First-principles data

## D022 TaAl3 (I4/mmm, #139), biaxially strained by -1% in the (100) plane
GGA-PBEsol results
remark: without LO-TO splitting
highest zone-center phonon frequency: 366 cm⁻¹

## WRu3 (P63/mmc), on the lattice of TaRu3
r²SCAN results
remark: without LO-TO splitting
highest zone-center phonon frequency: 224 cm⁻¹

## InGa3Al2P6 (C222, #21)
GGA-PBEsol results
remark: without LO-TO splitting
highest zone-center phonon frequency: 428 cm⁻¹

## PbCd3Se3Te (Pmm2, #25), biaxially strained by -3% in the (010) plane
r²SCAN results
remark: without LO-TO splitting
highest zone-center phonon frequency: 187 cm⁻¹

## CeFeGe3 (I4mm), +2% uniaxial strain along [001]
r²SCAN results
remark: without LO-TO splitting
highest zone-center phonon frequency: 318 cm⁻¹

## YHf2Rh3 (P4/mmm, #123)
PET-OMAD-S (machine-learned potential) results
remark: without LO-TO splitting
highest zone-center phonon frequency: 171 cm⁻¹

## 1T-TaSe2 (P-3m1), -1.6% uniaxial strain along [11-20]
rev-vdW-DF2 results
remark: without LO-TO splitting
highest zone-center phonon frequency: 262 cm⁻¹

## A15 V3Au, biaxially strained by -2.4% in the (001) plane
r²SCAN results
remark: without LO-TO splitting
highest zone-center phonon frequency: 271 cm⁻¹

## purple plague (AuAl2) (Fm-3m, #225)
PET-OMat-S (machine-learned potential) results
remark: without LO-TO splitting
highest zone-center phonon frequency: 231 cm⁻¹

## PdPt7Ge2 (Cm, #8)
GGA-PBEsol results
remark: without LO-TO splitting
highest zone-center phonon frequency: 266 cm⁻¹

## WSeTe (C2/m, #12)
rVV10 results
remark: without LO-TO splitting
highest zone-center phonon frequency: 276 cm⁻¹

## Ru2NiAl3 (P-3m1, #164), (0001)-plane biaxial strain: +4.5%, cell clamped out of plane
GGA-PBEsol results
remark: without LO-TO splitting
highest zone-center phonon frequency: 343 cm⁻¹

## orthorhombic SiS2, ε = +3% along [100], all other strain components zero
optPBE-vdW results
remark: without LO-TO splitting
highest zone-center phonon frequency: 594 cm⁻¹
measured: unstrained SiS2 (bulk chain structure of edge-sharing tetrahedra, Ibam): highest zone-centre phonon 630 cm⁻¹ (Raman)

## alpha-SnSe, uniaxially strained by +0.8% along [100]
rVV10 results
remark: without LO-TO splitting
highest zone-center phonon frequency: 172 cm⁻¹

## Li2SnO3 (Cmmm, #65), uniaxially strained by +2.4% along [100]
rigid-ion Morse (force field) results
remark: without LO-TO splitting
highest zone-center phonon frequency: 754 cm⁻¹

## Na2ZnGeS3Te (Cm), on the lattice of Ag2ZnGeS3Te
r²SCAN results
remark: without LO-TO splitting
highest zone-center phonon frequency: 399 cm⁻¹